DFT results

We ran r2SCAN on MoGeSi [I4mm] ((001)-plane biaxial strain: +2%) (remark: doubtful) and found that its density of states within about 0.2 eV of the Fermi level is 0.080 states/eV per atom.
We ran PBEsol on VNiSi [F$\bar{4}$3m] ((111)-plane biaxial strain: +3%) and found that its density of states within about 0.2 eV of the Fermi level is 1.338 states/eV per atom, its mean Fermi velocity is 1.341 10⁵ m/s, its spin polarisation near the Fermi level is 82.17 %, its largest spin moment on one atom is 0.718 μB and its mean in-plane stress, positive in tension is 9.126 GPa.
We ran PW91 on Ru$_{3}$Ge [Pm$\bar{3}$m] (fixed Fe$_{3}$Ge cell) and found that its density of states within about 0.2 eV of the Fermi level is 1.369 states/eV per atom and its mean Fermi velocity is 3.110 10⁵ m/s.
When GdO$_{2}$ [Fm$\bar{3}$m] (at p = 4 GPa) is calculated with rSCAN, the density of states within about 0.2 eV of the Fermi level is 0.721 states/eV per atom, the mean Fermi velocity is 2.586 10⁵ m/s, the spin polarisation near the Fermi level is 100 % and the largest spin moment on one atom is 6.676 μB.
We ran LDA on SbVS$_{4}$ [P$\bar{6}$m2] and found that its density of states within about 0.2 eV of the Fermi level is 0.716 states/eV per atom, its spin polarisation near the Fermi level is -17.15 % and its largest spin moment on one atom is 0.350 μB.
When Ge$_{2}$Al$_{2}$Te$_{5}$ [P$\bar{3}$m1] (at p = 4 GPa) is calculated with SCAN (remark: doubtful), the density of states within about 0.2 eV of the Fermi level is 0.138 states/eV per atom.
We ran PBE on WNbSi$_{2}$ [Immm] and found that its density of states within about 0.2 eV of the Fermi level is 0.552 states/eV per atom and its mean Fermi velocity is 6.845 10⁵ m/s.
We ran LDA on NbIr3 [Pm-3m] and found that its density of states within about 0.2 eV of the Fermi level is 0.415 states/eV per atom and its mean Fermi velocity is 5.906 10⁵ m/s.
When Hg$_{2}$TeS [R$\bar{3}$m] is calculated with PBEsol, the density of states within about 0.2 eV of the Fermi level is 0.527 states/eV per atom and the mean Fermi velocity is 6.023 10⁵ m/s.
When FeS [P6$_{3}$/mmc] is calculated with PW91, the density of states within about 0.2 eV of the Fermi level is 1.013 states/eV per atom and the mean Fermi velocity is 2.648 10⁵ m/s.
We ran PBE on TiWAlC [P$\bar{6}$m2] (at p = 8 GPa) and found that its density of states within about 0.2 eV of the Fermi level is 0.527 states/eV per atom.
We ran revPBE on WMoN$_{2}$ [P$\bar{3}$m1] and found that its density of states within about 0.2 eV of the Fermi level is 0.434 states/eV per atom and its mean Fermi velocity is 7.409 10⁵ m/s.
We ran PBEsol on PtNiGe$_{2}$ [Pmc2$_{1}$] (ε$_{biax}$ = +3.6% in the (001) plane, all other strains zero) and found that its density of states within about 0.2 eV of the Fermi level is 0.340 states/eV per atom and its mean in-plane stress, positive in tension is 8.959 GPa.
When TaVS5 [I4mm] (at 3 GPa) is calculated with PBEsol, the density of states within about 0.2 eV of the Fermi level is 0.542 states/eV per atom.
We ran RPBE on TaTiSi$_{2}$ [Cmmm] (fixed HfTiSi$_{2}$ cell) (remark: doubtful) and found that its density of states within about 0.2 eV of the Fermi level is 0.579 states/eV per atom.
When ZrTiPd2Si4 [Pm] is calculated with vdW-DF-C09, the density of states within about 0.2 eV of the Fermi level is 0.306 states/eV per atom.
When Mn$_{6}$In$_{2}$CN [P4/mmm] ((001)-plane biaxial strain: -1.5%) is calculated with LDA, the density of states within about 0.2 eV of the Fermi level is 0.869 states/eV per atom, the spin polarisation near the Fermi level is -28.25 % and the largest spin moment on one atom is 1.224 μB.
When IrPtCoAl$_{3}$ [P4mm] (uniaxially strained by +1.6% along [100], zero transverse strain) is calculated with LDA, the density of states within about 0.2 eV of the Fermi level is 0.404 states/eV per atom.
We ran GFN1-xTB (tight binding) on tistarite (Ti$_{2}$O$_{3}$) ((10$\bar{1}$0)-plane biaxial strain: +0.5%) and found that its density of states within about 0.2 eV of the Fermi level is 1.821 states/eV per atom, its energy relative to the unstrained cell is 0.504 meV/atom and its mean in-plane stress, positive in tension is 1.067 GPa.
When EuCd2Sb2 [P-3m1] (at 6 GPa) is calculated with PBE (remark: doubtful), the density of states within about 0.2 eV of the Fermi level is 0.238 states/eV per atom and the spin polarisation near the Fermi level is 78.42 %.
When rock-salt ZrC is calculated with PBEsol, the density of states within about 0.2 eV of the Fermi level is 0.154 states/eV per atom, the mean Fermi velocity is 5.583 10⁵ m/s, the shear modulus (Hill average) is 171.0 GPa, the Young's modulus (Hill average) is 413.4 GPa, the elastic constant C11 is 499.2 GPa and the elastic constant C12 is 105.2 GPa. In experiments on ZrC (Fm-3m), the shear modulus is 168 GPa (average shear modulus), the Young's modulus is 407 GPa (single crystal), the C11 is 470 GPa (rock salt (B1)) and the C12 is 98.7 GPa (cubic, single crystal, 298 K).
We ran PBE on Ge$_{3}$C [P3m1] and found that its density of states within about 0.2 eV of the Fermi level is 0.134 states/eV per atom.
When FePt$_{2}$Ni$_{4}$ [R$\bar{3}$m] is calculated with r2SCAN, the density of states within about 0.2 eV of the Fermi level is 1.028 states/eV per atom, the spin polarisation near the Fermi level is -70.42 % and the largest spin moment on one atom is 3.164 μB.
We ran PBE on Au$_{7}$Cu$_{3}$ [C2] (ε$_{biax}$ = +3% in the (100) plane, all other strains zero) (remark: doubtful: the k-mesh, or the interpolation on it, may be too coarse) and found that its density of states within about 0.2 eV of the Fermi level is 0.344 states/eV per atom.
We ran PBEsol on NiFe [Pm$\bar{3}$m] and found that its density of states within about 0.2 eV of the Fermi level is 1.560 states/eV per atom, its mean Fermi velocity is 2.420 10⁵ m/s, its spin polarisation near the Fermi level is -81.75 %, its largest spin moment on one atom is 2.689 μB and its energy relative to the R-3m structure is 69.39 meV/atom. Measurements on NiFe (alloy, Fm-3m) find an ordered moment of 2.6 μB (for Fe, neutron diffuse scattering).
We ran PBEsol on Pd2Ge [P63/mmc] (at 15 GPa) and found that its density of states within about 0.2 eV of the Fermi level is 0.447 states/eV per atom.
We ran PBE on TaMnB$_{4}$ [R3m] ((0001)-plane biaxial strain: +2%) and found that its density of states within about 0.2 eV of the Fermi level is 0.396 states/eV per atom, its spin polarisation near the Fermi level is 18.21 % and its largest spin moment on one atom is 1.550 μB.
When TiSSe [P$\bar{6}$m2] is calculated with r2SCAN+rVV10 (remark: doubtful), the density of states within about 0.2 eV of the Fermi level is 0.242 states/eV per atom.
When BAlAs$_{2}$ [P$\bar{3}$m1] is calculated with r2SCAN, the density of states within about 0.2 eV of the Fermi level is 0.333 states/eV per atom and the mean Fermi velocity is 9.347 10⁵ m/s.
We ran LDA on Ru$_{2}$Co$_{4}$InAl [R$\bar{3}$m] and found that its density of states within about 0.2 eV of the Fermi level is 1.050 states/eV per atom, its spin polarisation near the Fermi level is -36.17 % and its largest spin moment on one atom is 1.427 μB.
We ran PBEsol on WN [C2/m] and found that its density of states within about 0.2 eV of the Fermi level is 0.207 states/eV per atom, its mean Fermi velocity is 5.836 10⁵ m/s and its energy relative to the P63mc structure is 129.0 meV/atom.
We ran LDA on Sc$_{3}$In$_{2}$Ga$_{3}$ [P$\bar{6}$m2] (uniaxially strained by +2% along [0001], zero transverse strain) and found that its density of states within about 0.2 eV of the Fermi level is 0.860 states/eV per atom, its energy relative to the unstrained cell is 3.355 meV/atom and its uniaxial stress, positive in tension is 2.741 GPa.